Compound, Space group, Case, Theory, Remark, Result, experimental value
cubic MgO, "Fm-3m, cubic", -, GW (G₀W₀@PBEsol), -, theoretical min. direct gap 7.179 eV, band gap = 7.8 eV (direct)
cubic HfRh3, "Pm-3m, cubic", -1.2% (001) biaxial strain, WC, -, theoretical energy gap 0.0 eV, "unstrained HfRh3 (Cu3Au type, Pm-3m): band gap = 0 eV (a metal, no gap)"
Al2AsSb, P-4m2, +1.5% biaxial strain in the (001) plane, DFT (PBEsol), -, unit cell dimension a 4.247 Å; lattice constant c 5.827 Å; density ρ 3.960 g/cm3; average nearest-neighbor distance 2.546 Å; minimum first-shell distance around As 2.514 Å; longest center-to-vertex distance in the As coordination polyhedron 2.514 Å, -
tetragonal Au2CuAl, "I-4m2, tetragonal", -, AM05, -, formation energy from the elements -0.3 eV atom⁻¹, -
fluorite CdF2, -, fixed HgF2 cell, HSEsol, -, theoretical energy gap 4.7 eV, unstrained CdF2 (Fm-3m): band gap = 8.0 eV (approximate)
trigonal ordered Ga0.5Sc0.5N, "P3m1, trigonal", -, DFT (PBEsol), -, density ρ 4.645 g/cm3; average nearest-neighbor distance 1.984 Å; unit cell dimension a 3.358 Å; lattice constant c 5.224 Å; mean Sc-site bond distance (CN = 4) 2.056 Å, -
B1 BaS, -, -, DFT (PBEsol), -, mean atomic volume 32 Å³ per atom, volume = 32.58 Å³/atom (diffraction)
tetragonal Cs2HgO2, "I4/mmm, tetragonal", -, DFT (PBEsol), doubtful, κph ∥ c at room temperature 1.569 W/(m K), -
vacancy-ordered double perovskite Rb2SnCl6, -, at 0.5 GPa, DFT (PBEsol), without LO-TO splitting, ω_max(Γ) 305 cm^-1, "Rb2SnCl6 (Fm-3m) at ambient pressure: highest zone-centre phonon = 318.2 cm⁻¹ (single crystal, 295 K, Raman)"
TaW2Mo, F-43m, -, PET-OMAD-S (machine-learned potential), -, "speed of sound (longitudinal, polycrystalline) 4.831 km/s; polycrystalline transverse sound velocity 2.416 km/s; Debye temperature ΘD from the average sound velocity 320.2 K", -
alpha′-Ag3In, "Pm-3m, cubic", -, RPBE, -, mean atomic volume 20 Å³ per atom, volume = 17.79 Å³/atom (diffraction)
antifluorite Na2Te, -, at 2 GPa, AM05, -, mean atomic volume 30 Å³ per atom, Na2Te (Fm-3m) at ambient pressure: volume = 32.60 Å³/atom (diffraction)
double perovskite Cs2AgInBr6, Fm-3m, -, revTPSS, -, mean atomic volume 34 Å³ per atom, -
cubic ordered Mg0.75Zn0.25O, "Pm-3m, cubic", -, DFT (PBEsol), -, "G_VRH 111.5 GPa; E_VRH 273.8 GPa; maximum zone-centre phonon frequency ω_max of the modelled cell 516.7 cm^-1; E_mix (ref. MgO and ZnO, both Fm-3m) -6.070 meV/atom; Poisson's ratio (Hill) 0.228; speed of sound (longitudinal, polycrystalline) 8.438 km/s", -
hexagonal WSi2, P6422, -, DFT (PBEsol), -, lowest optical phonon frequency at Γ (imaginary shown as negative) 154.5 cm^-1, -
orthorhombic Rb2PtTe2, "Immm, orthorhombic", -, PET-OMat-S+D3(BJ) (machine-learned potential), -, mean atomic volume 34 Å³ per atom, -